DFT results

Compound	Space group	Case	Method	Result	lab value
MoN	P6_3/mmc, no. 194	biaxially strained by -1% in the (0001) plane	LDA	mean atomic volume 9.5 A^3/atom	unstrained MoN (P63mc): volume = 10.01 Å³/atom (diffraction)
Mg2PBr	P3m1, no. 156	-	PBE	calculated smallest valence-to-conduction band gap at the same k-point 1.829 eV	-